DFT results

According to PBEsol, TiRuZnSn (space group I-4m2) has a bulk modulus B of 162 GPa.
At the SevenNet-l3i5 (machine-learned potential) level, ordered Ba2Zn2Si0.5Ge0.5Pb (space group Imm2) shows an E_f of -0.42 eV/atom.
At the PBEsol level, pyrochlore lutetium titanate ((001) plane strained biaxially by +1%, remaining dimensions unchanged) shows a calculated minimum direct band gap of 2.566 eV.
According to HSE06, ZrPtZnIn (space group F-43m) has a calculated energy band gap of 0.00 eV.
At the PBEsol level, KBiTe2 (space group R3m) (remark: without LO-TO splitting) shows a highest optical phonon frequency at Γ of 132 cm^-1.
At the PBEsol level, Ga2AlNP2 (space group I-4m2) (-3% [001] uniaxial strain) shows an E_strain of 4.749 meV per atom and a uniaxial stress (tension positive) of -2.858 GPa.
According to HSE06, Mn2OsSn (space group F-43m) has a lowest zone-centre optic mode frequency (negative when imaginary) of 126.0 cm^-1.
At the GW (G₀W₀@PBEsol) level, Sr4HfPbO8 (space group P2/m) shows a calculated energy band gap of 3.13 eV.
According to PBEsol, Ga2BP3 (space group Cmc21) (-0.75% [010] uniaxial strain) has a static dielectric constant κ of 12.3.
At the HSE06 level, indium vanadate-V shows a calculated energy band gap of 3.04 eV.
At the r2SCAN level, BaSrMg4Ag6 (space group P6/mmm) shows an average DOS within approximately ±0.4 eV of the Fermi level of 0.444 states/eV per atom, a max. Γ phonon freq. (computed cell) of 254.4 cm^-1 and a ΔH_mix relative to SrMg2Ag3 (P6/mmm) and BaMg2Ag3 (P6/mmm) of -1.049 meV per atom.
According to PBEsol, VIrGa (space group P-62m) has a cell volume per atom of 13.8 Å3/atom.
At the PBEsol level, Ba3Sc2O7 (space group I4/mmm) shows a C33 of 187.3 GPa, a C44 of 40.55 GPa, a νH of 0.295, a polycrystalline longitudinal elastic wave velocity vl of 5.649 km s⁻¹, a polycrystalline shear wave velocity of 3.046 km s⁻¹ and a Debye temperature from elastic constants of 407.6 K.
At the PBEsol level, ordered W0.5Mo0.5Si (space group P4mm) shows a lowest zone-centre optic mode frequency (negative when imaginary) of 198.2 cm^-1, a phonon-limited basal-plane resistivity at 300 K of 18.28 μΩ cm, a phonon-limited resistivity along the c axis at 300 K of 21.19 μΩ cm, a λe-ph of 0.205 and a mean free path of electrons at 300 K of 12.24 nm.
At the rVV10 level, ordered Hf0.5Zr0.5Se1.5Te0.5 (space group P3m1) (-1.5% [1-100] uniaxial strain) (remark: without LO-TO splitting) shows a highest optical phonon frequency at Γ of 239 cm^-1.
According to HSEsol, SrCaMgGa (space group F-43m) has a lowest zone-centre optic mode frequency (negative when imaginary) of 80.93 cm^-1.
At the PBEsol level, NaAgHgSiSeTe3 (space group P1) shows a lowest zone-centre optic mode frequency (negative when imaginary) of 26.11 cm^-1.
According to r2SCAN, LuTaN2O (space group Pmc21) (lattice parameters set to LaTaN2O values) has a calculated minimum direct band gap of 2.281 eV.
At the SevenNet-0 (machine-learned potential) level, magnetite (iron(II,III) oxide) (+3% [001] uniaxial strain) (remark: without LO-TO splitting) shows a highest optical phonon frequency at Γ of 557 cm^-1. As measured, unstrained Fe3O4 (cubic spinel (above Verwey transition), Fd-3m) has a highest zone-centre phonon of 670 cm⁻¹ (single crystal, 150 K, polarized Raman scattering).
According to MS-PBEl, NiPd4Al5 (space group P4/mmm) (remark: doubtful: it includes the strain energy of another functional's geometry) has an E_f of -0.92 eV/atom.
According to r2SCAN, ordered CGe0.5Si4.5 (space group P3m1) has a cell volume per atom of 17.0 Å3/atom.
According to HSE06, MgGd3O (space group Pm-3m) (remark: not the ground state) has a bulk modulus B of 65 GPa.
At the rev-vdW-DF2 level, Nb6IrNi (space group Pm-3) shows an average DOS within approximately ±0.2 eV of the Fermi level of 0.809 states/eV per atom.
At the LAK level, Ba2PdPtH8 (space group C2/m) shows a calculated energy band gap of 2.63 eV.